Calculated properties

Q: What does DFT (PBEsol) give for InAlSb2 [R3m]?
A: The volume is 32 Å³ per atom.

Q: What does DFT (PBEsol) give for Be2Cd2HgSe5 [R3m] (remark: doubtful: the gap is so narrow that the bands may be inverted)?
A: The mean electron effective mass is 0.06 electron masses.

Q: What does HSE06 hybrid DFT give for BaYNi2Si2 [P4mm] (remark: doubtful: it relaxed to a cell whose proportions differ from the given one's by over 8%; without LO-TO splitting)?
A: The highest zone-center phonon frequency is 334 cm⁻¹.

Task: estimate the r²SCAN+D3(BJ) result for VSe2 [R3m].
Answer: lowest optical phonon at the zone centre (negative if imaginary) 129.5 cm⁻¹

Q: What does DD-r²SCANH give for PbMg2S2Se [Cmc21]?
A: The calculated band gap is 3.1 eV.

Task: estimate the r2SCAN meta-GGA result for CuAu-I-type MnPt.
Answer: density of states within about 0.4 eV of the Fermi level 0.337 states/eV per atom, highest zone-centre vibration of the computed cell 219.5 cm⁻¹ and largest spin moment on one atom 4.110 μB
In the lab, MnPt (P4/mmm) shows an ordered moment of 4.3 μB (for Mn, neutron diffraction).

Task: estimate the r2SCAN meta-GGA result for MgPb3SnS5 [R3m] (remark: without LO-TO splitting).
Answer: highest zone-center phonon frequency 283 cm⁻¹

Task: estimate the PET-OMAD-S (machine-learned potential) result for CuGePS [R3m].
Answer: formation energy -0.3 eV per atom

Task: estimate the DFT-LDA result for Mo2RuNi [Cmmm].
Answer: volume 13 Å³ per atom

Task: estimate the PET-OMat-S (machine-learned potential) result for Sc2RuPd [P4/mmm] (remark: without LO-TO splitting).
Answer: highest zone-center phonon frequency 314 cm⁻¹

Task: estimate the r2SCAN meta-GGA result for TaNi2 [Cmmm] (remark: without LO-TO splitting).
Answer: highest zone-center phonon frequency 234 cm⁻¹

Q: What does DFT (PBEsol) give for FrRuF6 [R-3m] (remark: doubtful)?
A: The mean electron effective mass is 5.03 electron masses.

Task: estimate the RS-DDH+SOC result for ordered Mg0.5Zn0.5S0.5Se0.5 [P-4m2].
Answer: calculated smallest direct gap 3.480 eV

Q: What does HSEsol give for VNb5N6 [P-62m]?
A: The calculated band gap is 0.0 eV.

Q: What does DFT-LDA give for Ag4BC [P4/mmm]?
A: The density of states within about 0.4 eV of the Fermi level is 0.479 states/eV per atom.

Task: estimate the HSE06 hybrid DFT result for ordered Mg0.25Hg0.25Zn0.5Se [P-4m2] (-1.5% biaxial strain in the (001) plane).
Answer: calculated band gap 1.7 eV

Q: What does rev-vdW-DF2 give for rhombohedral WS2 (at 3 GPa)?
A: The lattice constant a is 3.152 Å, the lattice constant c is 17.81 Å, the density is 8.058 g/cm³, the mean distance to the nearest neighbour is 2.408 Å, the shortest distance from W to its first shell of neighbours is 2.408 Å and the longest distance from W to its first shell of neighbours is 2.409 Å.
Experimentally, WS2 (3R, R3m) at ambient pressure has a = 3.158, c = 18.49 Å and a density of 7.73 g/cm³.

Q: What does PBEsol+DMFT give for Fe2CoSn [F-43m]?
A: The largest lasting moment of a d shell in the paramagnet is 2.561 μB and the largest instantaneous moment of a d shell is 2.757 μB.

Q: What does SevenNet-l3i5 (machine-learned potential) give for SrMgSSe [R3m]?
A: The volume is 24 Å³ per atom.

Q: What does HISS+SOC give for Mg3ZrAu4 [Im-3m]?
A: The calculated band gap is 0.0 eV.

Q: What does r2SCAN meta-GGA give for MgGeN2 [R3m] (+1% uniaxial strain along [0001])?
A: The calculated smallest direct gap is 0.603 eV.
As measured, MgGeN2 (Pna21) has a band gap of 4.28 eV (film, optical transmittance).

Q: What does HISS give for SrZnSeO5 [C2/c] (on the lattice of SrZnTeO5)?
A: The calculated smallest direct gap is 3.044 eV.

Q: What does MACE-MPA-0 (machine-learned potential) give for LiSr2AgAs2 [P-6m2]?
A: The lowest optical phonon at the zone centre (negative if imaginary) is 52.57 cm⁻¹.

Q: What does HSE06 hybrid DFT give for LaLuY2O6 [Pm] (remark: doubtful: it includes the strain energy of another functional's geometry)?
A: The energy of mixing from LaYO3 and LuYO3 in the P2/m structure is 5.004 meV/atom.